PBEsol run on cubic Mg3PCl3 [Pm-3m] finished: ν_VRH = 0.229, longitudinal acoustic velocity (polycrystalline average) = 6.538 km/s, S-wave velocity of the polycrystalline material = 3.877 km/s, θD^el = 471.4 K
optB88-vdW run on ZrPdSn [F-43m] finished: ν_VRH = 0.301, longitudinal acoustic velocity (polycrystalline average) = 4.836 km/s, S-wave velocity of the polycrystalline material = 2.579 km/s, θD^el = 305.5 K
r2SCAN run on zinc-blende ZnS [F-43m] finished: ν_VRH = 0.301, longitudinal acoustic velocity (polycrystalline average) = 5.560 km/s, S-wave velocity of the polycrystalline material = 2.967 km/s, θD^el = 367.0 K [measured: Poisson's ratio 0.31 (sphalerite), longitudinal speed of sound 5.51 km/s (β), transverse speed of sound 2.776 km/s (295 K, Voigt-Reuss-Hill average of measured elastic constants), Debye temperature 339 K (calorimetric, low-temperature heat capacity)]
r2SCAN run on cubic ZrSrO3, 4.5 GPa finished: ν_VRH = 0.265, longitudinal acoustic velocity (polycrystalline average) = 7.723 km/s, S-wave velocity of the polycrystalline material = 4.366 km/s, θD^el = 601.2 K [measured: ZrSrO3 (Pnma) at ambient pressure: Poisson's ratio 0.25]
rSCAN run on diamond-cubic Ge [Fd-3m] finished: ν_VRH = 0.197, Vickers hardness (empirical model) = 8.236 GPa, longitudinal acoustic velocity (polycrystalline average) = 5.251 km/s, S-wave velocity of the polycrystalline material = 3.226 km/s, θD^el = 372.6 K [measured: Poisson's ratio 0.28, microindentation hardness 7.8 GPa, longitudinal speed of sound 5400 m/s, transverse speed of sound 3.18 km/s (298 K, quasi-isotropic), Debye temperature 374 K (compiled low-temperature limit)]
PBEsol run on diamond cubic Si [Fd-3m] finished: ν_VRH = 0.230, Vickers hardness (empirical model) = 9.305 GPa, longitudinal acoustic velocity (polycrystalline average) = 8.702 km/s, S-wave velocity of the polycrystalline material = 5.151 km/s, θD^el = 625.0 K [measured: Poisson's ratio 0.27 (298 K), microindentation hardness 1150 kgf/mm², longitudinal speed of sound 8.95 km/s (298 K, isotropic average from elastic moduli), transverse speed of sound 5.35 km/s (298 K, isotropic average from elastic moduli), Debye temperature 658 K (diamond, below 4 K)]
LDA run on cubic TiPbO3 [Pm-3m], at the lattice parameters of PbHfO3 finished: ν_VRH = 0.235, longitudinal acoustic velocity (polycrystalline average) = 4.959 km/s, S-wave velocity of the polycrystalline material = 2.919 km/s, θD^el = 403.4 K [measured: unstrained TiPbO3 (tetragonal perovskite, P4mm): Poisson's ratio 0.2; unstrained TiPbO3 (P4mm): Debye temperature 337 K (polycrystal, calorimetric, specific heat)]
PW91 run on B1 HfC finished: ν_VRH = 0.198, longitudinal acoustic velocity (polycrystalline average) = 6.236 km/s, S-wave velocity of the polycrystalline material = 3.826 km/s, θD^el = 540.5 K [measured: Poisson's ratio 0.17 (298 K), Debye temperature 552 K (NaCl type, from elastic constants)]
PBE run on cubic perovskite PbMoO3 [Pm-3m], on the lattice of BaMoO3 finished: ν_VRH = 0.373, longitudinal acoustic velocity (polycrystalline average) = 4.999 km/s, S-wave velocity of the polycrystalline material = 2.252 km/s, θD^el = 318.0 K
r2SCAN run on cubic SrI2 [Fm-3m] finished: ν_VRH = 0.365, longitudinal acoustic velocity (polycrystalline average) = 2.747 km/s, S-wave velocity of the polycrystalline material = 1.265 km/s, θD^el = 120.8 K
LDA run on cubic Rb2TeCl6 [Fm-3m] finished: ν_VRH = 0.298, longitudinal acoustic velocity (polycrystalline average) = 3.197 km/s, S-wave velocity of the polycrystalline material = 1.714 km/s, θD^el = 190.9 K
PBEsol run on cubic TlZr3 [Pm-3n] finished: ν_VRH = 0.278, longitudinal acoustic velocity (polycrystalline average) = 4.494 km/s, S-wave velocity of the polycrystalline material = 2.491 km/s, θD^el = 295.9 K
r2SCAN+D4 run on B1 BiLa finished: ν_VRH = 0.256, longitudinal acoustic velocity (polycrystalline average) = 3.411 km/s, S-wave velocity of the polycrystalline material = 1.953 km/s, θD^el = 194.6 K [measured: Debye temperature 179 K (NaCl type, calorimetric, extrapolated to 0 K)]
PBE run on Sc3SnGe [Pm-3m] finished: ν_VRH = 0.251, longitudinal acoustic velocity (polycrystalline average) = 5.207 km/s, S-wave velocity of the polycrystalline material = 3.002 km/s, θD^el = 337.7 K
r2SCAN run on cubic AgPO3 [Fd-3m] finished: ν_VRH = 0.307, longitudinal acoustic velocity (polycrystalline average) = 7.608 km/s, S-wave velocity of the polycrystalline material = 4.016 km/s, θD^el = 627.4 K
PBE run on cubic Al4RhRu3 [Im-3m] finished: ν_VRH = 0.279, longitudinal acoustic velocity (polycrystalline average) = 6.596 km/s, S-wave velocity of the polycrystalline material = 3.654 km/s, θD^el = 508.7 K